In the lab, PdBiSe (P213) shows a Debye temperature of 186 K (calorimetric, low-temperature heat capacity). GGA-PBEsol gives padmaite (PdBiSe) a ν_H of 0.353, a longitudinal acoustic velocity (polycrystalline average) of 3.720 km/s, a polycrystalline transverse sound velocity of 1.773 km/s and a Debye characteristic temperature from elastic data of 211.5 K. GGA-PBEsol gives antifluorite Na₂Se (at 2 GPa) a ν_H of 0.296, a longitudinal acoustic velocity (polycrystalline average) of 4.389 km/s, a polycrystalline transverse sound velocity of 2.363 km/s and a Debye characteristic temperature from elastic data of 272.0 K. When Cu (Fm-3m) is measured, the Poisson's ratio is 0.36 (commercially pure), the longitudinal speed of sound is 5.01 km/s (approximate), the transverse speed of sound is 2260 m/s (mean value) and the Debye temperature is 343 K (compiled low-temperature limit). GGA-PBEsol predicts that Cu in Fm3̄m, No. 225 has a ν_H of 0.340, a longitudinal acoustic velocity (polycrystalline average) of 5.125 km/s, a polycrystalline transverse sound velocity of 2.522 km/s and a Debye characteristic temperature from elastic data of 375.2 K. LDA predicts that half-Heusler TiCoAs has a ν_H of 0.277, a longitudinal acoustic velocity (polycrystalline average) of 6.722 km/s, a polycrystalline transverse sound velocity of 3.735 km/s and a Debye characteristic temperature from elastic data of 516.3 K. In the lab, KCl (Fm-3m) shows a Poisson's ratio of 0.274 (300 K, isotropic average from elastic constants), a longitudinal speed of sound of 3.88 km/s (sylvite, isotropic polycrystal average), a transverse speed of sound of 2.178 km/s (NaCl structure, polycrystal, derived from elastic constants and density, VRH average) and a Debye temperature of 230 K (approximate). GGA-PBEsol predicts that rocksalt KCl in Fm3̄m, No. 225 has a ν_H of 0.274, a longitudinal acoustic velocity (polycrystalline average) of 3.994 km/s, a polycrystalline transverse sound velocity of 2.228 km/s and a Debye characteristic temperature from elastic data of 237.4 K. GGA-PBEsol gives rocksalt BaTe (at 3 GPa) a ν_H of 0.305, a longitudinal acoustic velocity (polycrystalline average) of 3.559 km/s, a polycrystalline transverse sound velocity of 1.884 km/s and a Debye characteristic temperature from elastic data of 185.2 K. Experimentally, LiF (Fm-3m) at ambient pressure has a Poisson's ratio of 0.225, a transverse speed of sound of 4.31 km/s and a Debye temperature of 732 K (measured at about half the Debye temperature). Experimentally, LiF (rock salt, Fm-3m) at ambient pressure has a longitudinal speed of sound of 7.203 km/s (297 K, adiabatic, Hill average from single-crystal constants, resonance). GGA-PBE gives B1 LiF (at 5 GPa) a ν_H of 0.229, a longitudinal acoustic velocity (polycrystalline average) of 7.761 km/s, a polycrystalline transverse sound velocity of 4.601 km/s and a Debye characteristic temperature from elastic data of 762.7 K. LDA predicts that RhAl₃ in Pm3̄m, No. 221 has a ν_H of 0.348, a longitudinal acoustic velocity (polycrystalline average) of 6.375 km/s, a polycrystalline transverse sound velocity of 3.077 km/s and a Debye characteristic temperature from elastic data of 428.1 K. GGA-PBEsol predicts that antifluorite Li₂S has a ν_H of 0.185, a longitudinal acoustic velocity (polycrystalline average) of 7.179 km/s, a polycrystalline transverse sound velocity of 4.464 km/s and a Debye characteristic temperature from elastic data of 593.1 K. Experiment gives SiC (F-43m) a Poisson's ratio of 0.16 (beta, ceramic, sintered, about 93% dense), a microindentation hardness of 25.5 GPa (β), a longitudinal speed of sound of 11.2 km/s (cubic) and a Debye temperature of 1200 K (3C, 300 K). Experiment gives SiC (phase not stated) a transverse speed of sound of 7.74 km/s (ceramic, SiC-B grade, density 3.23 g/cm3). GGA-PBEsol predicts that 3C-SiC has a ν_H of 0.171, a calculated Vickers hardness (empirical relation) of 28.26 GPa, a longitudinal acoustic velocity (polycrystalline average) of 12.10 km/s, a polycrystalline transverse sound velocity of 7.622 km/s and a Debye characteristic temperature from elastic data of 1147 K. In the lab, Mo (Im-3m) shows a Poisson's ratio of 0.293 (bcc), a longitudinal speed of sound of 6250 m/s (298 K), a transverse speed of sound of 3510 m/s, or 3.51 km/s and a Debye temperature of 459 K. GGA-PBEsol gives body-centered cubic Mo a ν_H of 0.306, a longitudinal acoustic velocity (polycrystalline average) of 6.571 km/s, a polycrystalline transverse sound velocity of 3.476 km/s and a Debye characteristic temperature from elastic data of 465.4 K. In the lab, GaN (P63mc) shows a longitudinal speed of sound of 7.799 km/s (single crystal, average of measured single-crystal elastic constants) and a transverse speed of sound of 4.44 km/s (from the single-crystal elastic constants). In the lab, GaN (wurtzite, P63mc) shows a Poisson's ratio of 0.23 and a Debye temperature of 600 K. PET-OMAD-S (machine-learned potential) predicts that zinc-blende GaN in F-43m has a ν_H of 0.265, a longitudinal acoustic velocity (polycrystalline average) of 7.156 km/s, a polycrystalline transverse sound velocity of 4.046 km/s and a Debye characteristic temperature from elastic data of 595.6 K.